1. Sb3GaSe4Te2, sheet, +1.5% biaxial strain in its plane: PET-OMAD-S+D3(BJ) (machine-learned potential) (remark: without LO-TO splitting) maximum zone-center phonon frequency (no LO-TO splitting) 260 1/cm
2. Si3GeO8 (C2, monoclinic): PBEsol (remark: doubtful) average Ge-site bond length (4 nearest neighbors) 1.742 angstrom
3. perovskite CsCaF3, +1% equibiaxial strain in (001): LDA (remark: doubtful) harmonic average of the effective mass of holes over crystal directions 3.528 m₀
4. B2 IrAl: PBE (remark: without LO-TO splitting) maximum zone-center phonon frequency (no LO-TO splitting) 281 1/cm
5. CaH2 (Fm-3m), at 16 GPa: PBE enthalpy relative to the P42/mnm phase -241.9 meV atom⁻¹
6. Li2LuCl5 (I4/m, tetragonal), -0.75% uniaxial deformation along [110]: LDA energy difference ΔE with respect to the unstrained lattice 0.147 meV atom⁻¹, applied uniaxial stress (σ > 0 for tension) -0.223 GPa
7. In4AsN3 (Cm, monoclinic): PBEsol calculated band gap 0.00 eV
8. MnSiCO (Cm): MACE-MPA-0 (machine-learned potential) incompressibility 167 GPa
9. TaNbN2 (P-6m2, hexagonal), (11-20)-plane biaxial strain: +3%, cell clamped out of plane: PET-MAD-S 1.6 (machine-learned potential) lowest optical phonon frequency at Γ (imaginary shown as negative) 136.6 1/cm
10. simple cubic Bi (Pm-3m, cubic): PBE+rVV10L elastic constant C44 4.53 GPa, Hill-averaged Poisson ratio 0.348; vs experiment: Bi (α-As type, R-3m): Poisson's ratio 0.33
11. K2NiF4-type Sr2HfO4: LAK average volume per atom 15.4 Å3/atom
12. PtMoTe4 (P-6m2, hexagonal), -2% equibiaxial strain in (0001): rev-vdW-DF2 strain along the (0001) plane normal 2.624 %
13. HgAlO2 (R-3m), at 8 GPa: rVV10 DOS near EF (about ±0.2 eV) 0.325 states/eV per atom, Fermi velocity averaged over the Fermi surface 3.922 10⁵ m/s
14. 2H-CuGaO2 (P63/mmc), -1% biaxial strain in the (0001) plane: r2SCAN (remark: without LO-TO splitting) maximum zone-center phonon frequency (no LO-TO splitting) 772 1/cm; vs experiment: unstrained CuGaO2 (rhombohedral delafossite, R-3m): highest zone-centre phonon 729 cm⁻¹ (Raman spectroscopy)
15. Ag2FCl (P4/mmm): MS2 harmonic average of the effective mass of holes over crystal directions 0.607 m₀
16. SnSiO4 (Cmmm): HSE06 calculated band gap 4.02 eV
17. ScN (F-43m, cubic), fixed GaN cell: PBEsol orientationally averaged electronic relative permittivity εr,∞ 7.306, zero-frequency electronic refractive index (directional average) 2.703, optical anisotropy Δn (ne − no) 0.000; vs experiment: ScN (Fm-3m): electronic permittivity 8.3 (film, spectroscopic ellipsometry); unstrained ScN (Fm-3m): refractive index 2.46
18. rhombohedral Al4C3 (R-3m), +3% biaxial strain in the (0001) plane: PBEsol strain along the (0001) plane normal -0.852 %
19. Cd2AsI (P3m1, trigonal): SevenNet-0 (machine-learned potential) incompressibility 17 GPa
20. InP: r2SCAN harmonic average of the effective mass of holes over crystal directions 0.165 m₀; vs experiment: hole mass 0.4 m_e (averaged)
21. RhAl4 (R-3m, rhombohedral): MACE-MPA-0 (machine-learned potential) average volume per atom 15.5 Å3/atom
22. GeSi4 (R-3m, rhombohedral): PBEsol incompressibility 89 GPa
23. YMn2O4 (I41/a, tetragonal): SevenNet-l3i5 (machine-learned potential) (remark: not the ground state) average volume per atom 11.7 Å3/atom
24. PbFCl-type CaHBr, -1% equibiaxial strain in (001): PBE+D3(BJ) energy difference ΔE with respect to the unstrained lattice 0.820 meV atom⁻¹, ⟨σ∥⟩ (tension positive) -0.704 GPa